formula & symmetry & system & theory & remark & result & expt. \\
\hline
GaLaAsF & P4/nmm, #129 & - & r2SCAN & - & formation enthalpy -1.90 eV per atom & - \\
RhZrP & F4̄3m, #216 & - & r2SCAN & - & orientationally averaged effective hole mass (harmonic average) 0.353 m_e & - \\
Pt₄Ti₂HfAs₄ & I4̄2m, #121 & - & r2SCAN & - & conduction-band effective mass 0.43 m_e & - \\
L12 Fe3Pt & Pm-3m & -1.5% biaxial strain in the (111) plane & LDA & doubtful & cell volume per atom 10.7 Å^3/atom & unstrained Fe3Pt (Pm-3m): volume = 14.49 Å³/atom (diffraction) \\
BiCuSeO & P4/nmm & +1.5% biaxial strain in the (001) plane & PBEsol & - & lattice constant a 3.954 angstrom; cell length c 8.714 angstrom; mass per unit volume 8.958 g cm⁻³; mean nearest-neighbour (NN) spacing 2.409 angstrom; shortest O nearest-neighbour distance 2.333 angstrom; longest O bond length in the first coordination shell 2.333 angstrom & unstrained BiCuSeO (P4/nmm): a = 3.921, c = 8.913 Å (298 K), density = 8.9 g/cm³ (298 K, theoretical density from unit cell) \\
CuSbSe & Pmn2₁, #31 & - & r2SCAN & - & electron-phonon coupling constant λ 0.692; electron mean free path at 300 K 5.055 nm & - \\
ZnAuSc₂ & P4/mmm, #123 & - & PBEsol & - & cell volume per atom 18.4 Å^3/atom & - \\
CV2 & P-3m1 & +1.8% shear strain between [0001] and [1-100] & PBEsol & - & calculated band-gap energy 0.00 eV & unstrained VC0.5 (alloy, orthorhombic, Pbcn): band gap = 0 eV (a metal, no gap) \\
FeCaSrBaS₆ & F4̄3m, #216 & - & PBEsol & - & magnetization M 0.29 Bohr magnetons per atom & - \\
ordered PtS₁.₂₅Se₀.₇₅ & Pm, #6 & - & HSE06+D3(BJ) & doubtful: it relaxed to a cell whose proportions differ from the given one's by over 8% & cell volume per atom 17.8 Å^3/atom & - \\
Sc₂Y₂Ge₂N & I4/mmm, #139 & - & PBEsol & without LO-TO splitting & maximum zone-center phonon frequency (no LO-TO splitting) 539 cm⁻¹ & - \\
NbHf₂TiC₄ & Pmm2, #25 & - & PBEsol & - & softest optical mode frequency at q = 0 (negative if unstable) 144.4 cm⁻¹; electron-phonon coupling constant λ 0.421; electron mean free path at 300 K 8.028 nm & - \\
Al₂MgTe₄ & I4̄, #82 & - & LDA & - & orientationally averaged effective hole mass (harmonic average) 0.369 m_e & - \\
Ba₃Si₅ & P6̄2m, #189 & - & PBEsol & - & elastic stiffness coefficient c33 72.29 GPa; elastic stiffness coefficient c44 34.43 GPa; Poisson's ratio νH in the Hill approximation 0.205; aggregate compressional wave velocity VP 4.580 km s⁻¹; isotropic aggregate VS 2.789 km s⁻¹; elastic Debye temperature θD 304.2 K & - \\
ZnAgAl & P6̄m2, #187 & using the MgAgZn cell parameters & r2SCAN & - & mean nearest-neighbour (NN) spacing 2.721 angstrom; ⟨d⟩ from the Al site to its 14 NNs 2.988 angstrom & - \\
LaMgAg & I4/mmm & - & PBEsol & - & cell volume per atom 25.2 Å^3/atom & - \\
NiAgScMg & F4̄3m, #216 & using the MgScPdNi cell parameters & LDA & - & average DOS within approximately ±0.2 eV of the Fermi level 0.670 states/eV per atom; avg. Fermi velocity vF 5.420 10⁵ m/s; max. atomic spin moment ms 0.000 μ_B & - \\
Mg₂BeO₃ & Imm2, #44 & - & mBEEF & - & calculated smallest direct gap 5.159 eV & - \\
2H-CuAlO2 & P63/mmc & +1.6% biaxial strain in the (10-10) plane & optB88-vdW & - & softest optical mode frequency at q = 0 (negative if unstable) 80.26 cm⁻¹ & - \\
BaRbSb & F4̄3m, #216 & - & PET-OMAD-S (machine-learned potential) & without LO-TO splitting & maximum zone-center phonon frequency (no LO-TO splitting) 95 cm⁻¹ & - \\
V2Ag2C & R-3m & - & r2SCAN & - & ρ × λ parallel to the c axis 15.54 10⁻¹⁶ Ω m² & - \\
ZnSnO₂ & I4₁/amd, #141 & - & r2SCAN & doubtful & mean nearest-neighbour (NN) spacing 2.077 angstrom & - \\
SnZnAu₂S₃Te & Cm, #8 & using the Au₂CdSnS₃Te cell parameters & r2SCAN+SOC & - & calculated band-gap energy 0.00 eV & - \\
Al₈YSc₃ & P3m1, #156 & - & OFR2 & - & average DOS within approximately ±0.4 eV of the Fermi level 0.578 states/eV per atom & - \\